Calculated properties

(0 0 1) monoclinic GaInS3 surface [C2/m, #12], 14.0 Å film | DFT-r2SCAN | mean distance to the nearest neighbour 2.343 Å | distance between the film's outermost nuclei 13.30 Å | shortest distance between two atoms 2.263 Å
hexagonal Co6MoTa [P-6m2, #187], neutral vacancy on the Co sublattice (site 2 of 2), 24-atom cell | DFT (LDA) | density of states within about 0.4 eV of the Fermi level 1.021 states/eV per atom
hexagonal GaInSSe [P-6m2, #187] | DFT-HSE06 | calculated widest gap near the Fermi level 1.602 eV | calculated gap between filled and empty levels 1.602 eV
rhombohedral Al4In3LuO12 [R3, #146] | DFT-r2SCAN | mean electron mass 0.34 electron masses
CoHfSi, slab cut parallel to the (110) plane, about 8 Å thick (on the ordered crystal's own axes), with Pt for the outermost Co | DFT-PBEsol | density of states within about 0.2 eV of the Fermi level 0.768 states/eV per atom
Sr3CrN3 [P63/m], (0001) surface, 5.3 Å film | DFT-r2SCAN (remark: doubtful) | calculated smallest direct gap 0.522 eV
vacancy-ordered double perovskite MoCs2Cl6 [Fm-3m, #225] | DFT-r2SCAN | largest spin moment on one atom 1.421 μB
orthorhombic CuLi2O2 [Immm, #71] | PBEsol+D3(BJ) | largest spin moment on one atom 0.547 μB [expt.: ordered moment 0.96 μB (orthorhombic Immm, for Cu, powder neutron diffraction)]